LDA+U gives KO₆RbU₂ [No. 225] (+3% uniaxial deformation along [111]) a maximum local spin moment of 0.856 μB, an energy difference ΔE with respect to the unstrained lattice of 5.949 meV/atom and a uniaxial stress σ (positive in tension) of 4.087 GPa.
Experimentally, Sr2CuWO6 (I4/m) has an ordered moment of 0.57 μB (for Cu, at 3 K, by neutron diffraction, on a powder). OFR2 gives Sr2CuWO6 [C2/m] a maximum local spin moment of 0.643 μB.
When O6V2W (P42/mnm) is measured, the ordered moment is 0.9 μB (for V, neutron powder diffraction). DFT-HSE06 gives O₆V₂W [No. 5] (remark: not the ground state) a maximum local spin moment of 1.429 μB.
LDA+U gives Cl₆GeKV [No. 5] (90° spin-spiral state) a maximum local spin moment of 1.795 μB.
DFT-HSE06 predicts that BaFe₂O₆Sr [No. 123] (magnetic ordering: UUD) has a maximum local spin moment of 3.668 μB.
DFT-HSE06 gives BaO₈V₃ [No. 11] a maximum local spin moment of 0.983 μB.
DFT-HSE06 gives A-type gadolinium oxide (+1.5% (101̄0) biaxial strain) a maximum local spin moment of 6.845 μB.
PBEsol+SOC predicts that Au₂LiMn [No. 225] (↑↑ spin arrangement) has a maximum local spin moment of 3.864 μB and a largest magnitude of the atomic orbital moment μL of 0.031 μB.